Simulation summary

M'-YTaO₄ [No. 13] / r2SCAN+D3(BJ) / calculated smallest direct gap: 4.996 eV; vs lab value: YTaO4 (C2/c): band gap = 5.0 eV (transmittance)
AgP₂BiSe₆, neutral Bi on the Se site (3-fold site) in a sheet, cell size N_atoms = 30 / PBE / height between the outermost atoms: 3.953 Å / largest shift of a host atom: 0.378 Å
BC₂N [No. 25], Al on the B site, on 1 of 8 sublattice sites / HSE06@PBE / calculated widest gap near the Fermi level: 2.321 eV / calculated gap between filled and empty levels: 2.321 eV; vs lab value: undoped BC2N (phase not stated): band gap = 2.0 eV
zirconium titanium molybdenum silicide ZrTiMoSi₆ [No. 3], Hf on the Zr site, on 1 of 4 sublattice sites / MACE-MPA-0 (machine-learned potential) / substitution energy: 0.1 eV
titanium molybdenum nitride TiMoN [No. 109], (1 1 0) slab, 5.9 Å slab / PBEsol / density of states within about 0.2 eV of the Fermi level: 0.951 states/eV per atom
La-Mg compound La₃Mg [No. 221], (1 1 1) slab, 14.5 Å slab / PBEsol / work function: 3.2 eV
indium nitride InN, (101̄0) slab, 12.4 Å slab / r2SCAN / surface energy: 1.4 J/m²
Li-Zr-Nb-Cu compound LiZrNbCu [No. 25] / MACE-MPA-0 (machine-learned potential) / volume: 17 Å³ per atom
AgNO2 [Imm2] / r2SCAN+D4 / calculated smallest direct gap: 1.829 eV
elpasolite Cs₂AgInCl₆, Ge on the In site, on 1 of 4 sublattice sites / PBE (remark: doubtful) / net spin moment of the cell: 0.499 μB / largest spin moment on one atom: 0.105 μB
W₃S₅Se, neutral S monovacancy (site 5 of 5) in a sheet, cell size N_atoms = 27 / HSE06 / calculated widest gap near the Fermi level: 1.744 eV / calculated gap between filled and empty levels: 1.744 eV
HfSTe [No. 186], sheet, 3 monolayers / r2SCAN (remark: doubtful) / electron affinity: 5.3 eV
Co2AsI [P-6m2], (11-20) surface, 7.2 Å film / r2SCAN / density of states within about 0.2 eV of the Fermi level: 1.050 states/eV per atom
Sb3Se8 [R-3] / PBEsol / density: 5.803 g/cm³ / mean distance to the nearest neighbour: 2.588 Å / lattice constant a: 9.642 Å / lattice constant c: 10.63 Å / mean distance from Sb to its 6 nearest neighbours: 2.885 Å
ordered Hf₀.₅Zr₀.₅, (11-20) film, about 10 Å thick, with magnesium in place of the outermost hafnium / PBE / work function: 3.3 eV
CsKAgGaF₆ [No. 216] / SevenNet-0 (machine-learned potential) / elastic Debye temperature: 180.4 K
Mg₄H₂O₅ [No. 164] / LAK / calculated widest gap near the Fermi level: 5.383 eV / calculated gap between filled and empty levels: 5.383 eV
pyrite-type OsS2 [Pa-3], (001) surface, 11.3 Å film / HSE06 / calculated smallest direct gap: 1.156 eV
Na₂CO₃ [No. 2], neutral O monovacancy (site 1 of 2), 36-site supercell, all Δμ = 0 relative to the elemental phases / r2SCAN+D3(BJ) (remark: doubtful: it includes the strain energy of another functional's geometry) / formation energy: 4.9 eV
sodium platinum oxide Na₂PtO₃ [No. 70], Ga on the Pt site, on 1 of 4 sublattice sites / PBEsol0 / calculated widest gap near the Fermi level: 2.571 eV / calculated gap between filled and empty levels: 0.735 eV / largest spin moment on one atom: 0.265 μB
palladium nickel silicide PdNiSi [No. 156] / SevenNet-0 (machine-learned potential) / lowest optical phonon at the zone centre (negative if imaginary): 95.10 cm⁻¹
ordered CsGaBr₁.₅Cl₁.₅(1 1 0) surface [No. 42], 7.5 Å slab / PBEsol / calculated band gap: 2.6 eV
2H-WS₂ [No. 194], sheet, 3 monolayers / LDA / electron affinity: 4.4 eV; vs lab value: WS2 (R3m): electron affinity = 3.62 eV (film, 1 layer, inverse photoemission with UPS)
GaAl5Sb5As [Pm] / mBJ / electron effective mass: 0.14 electron masses
WC-type NbN, neutral H interstitial defect, 36-atom supercell at -0.8% equibiaxial strain parallel to (0001), N-rich growth conditions / r2SCAN / formation energy: 0.8 eV
TiAs [P63/mmc], (11-20) surface, 9.1 Å film / r2SCAN+rVV10 (remark: doubtful: it includes the strain energy of another functional's geometry) / surface energy: 1.7 J/m²
hcp Ag [P63/mmc], (0001) surface, 12.0 Å film / PBEsol (remark: doubtful: it includes the strain energy of another functional's geometry) / surface energy: 1.0 J/m²; vs lab value: Ag (Fm-3m): mean surface energy = 1.14 J/m² (crystal-vapor)
Ag2Mg3Zn [P63/mmc] / PET-OMAD-S (machine-learned potential) / volume: 19 Å³ per atom
MoSeTe [No. 6] / r2SCAN+D3(BJ) / lattice constant a: 6.139 Å / lattice constant b: 3.381 Å / lattice constant c: 13.49 Å / β of the conventional cell: 93.27 °
CaAl2Ga2O7 [P-1] / PBE / shear modulus (Hill average): 40.74 GPa / Young's modulus (Hill average): 108.5 GPa / highest zone-centre vibration of the computed cell: 839.2 cm⁻¹ / energy of mixing from CaGa4O7 and CaAl4O7 in the C2/c structure: 3.648 meV/atom / Poisson's ratio (Hill average): 0.332 / longitudinal speed of sound in a polycrystal: 6.733 km/s
Nb₂Si₃C₅ [No. 8], neutral Si monovacancy (site 2 of 2), 30-site supercell, all Δμ = 0 relative to the elemental phases / AM05 (remark: doubtful: it includes the strain energy of another functional's geometry) / formation energy: 2.2 eV
hafnium zirconium nitride HfZrN [No. 31] / PET-OMat-S (machine-learned potential) (remark: without LO-TO splitting) / highest zone-center phonon: 502 cm⁻¹